Calculated properties

crystal; symmetry; case; theory; result; expt.
Ti3TaC3Sb2; P21/m; -; DFT (r2SCAN); volume 15.2 A^3/atom; -
SrSc2S4; Cmcm; -; r2SCAN+rVV10; "elastic shear modulus 43 GPa; Young's modulus 109 GPa"; -
AlHf2B6; P6/mmm; element: Al; DFT (r2SCAN); "surface energy γ of the lowest-energy face in its most stable termination 1.33 J m⁻²; work function ϕ of the energetically favoured termination of the easiest-to-form crystal face 4.59 eV; top-view Al coverage of the most stable facet 95 %"; -
SiO2; P2/c; -; hybrid DFT (HSE06); calculated minimum direct band gap 7.63 eV; SiO2 (P42/mnm): optical gap = 8.75 eV (single crystal, 290 K, optical absorption threshold)
Mo3Al2Sr3O6N6; Ia-3; -; DFT (r2SCAN); total magnetic moment per atom 0.00 Bohr magnetons per atom; -
Ga2Ni; I4/mmm; -; DFT (r2SCAN); calculated band gap 0.00 eV; -
MgAlO(BO3); Pnma; -; hybrid DFT (HSE06); calculated minimum direct band gap 6.49 eV; -
CuLaO3; R-3c; ion: O, by: vacancy, directions: 3; a learned potential (on structures that it relaxed and DFT didn't); 3D percolation barrier for oxygen vacancy hopping, computed with a machine-learning force field (MLFF) 0.70 eV; -
TiO5S; P4/n; -; r2SCAN+U; "D_calc 3.36 g/cm^3; energy relative to competing phases 39 meV atom⁻¹"; TiO5S (orthorhombic, Pmn21): density = 2.96 g/cm³
Ta2Zn2LiF15; R-3c; -; DFT (r2SCAN); volume 13.6 A^3/atom; -
Hg2HfB; P-3m1; -; DFT (r2SCAN); volume 17.5 A^3/atom; -
Al2N3H3; Cmc21; interstitial H; the study of a defect in HSE06 (on r2SCAN's structures); "HSE06 donor charge transition level below the conduction band minimum 1.26 eV; HSE06 defect acceptor level above the VBM 3.65 eV; deepest defect transition level measured from the nearer of the VBM and CBM (HSE06) 1.26 eV"; -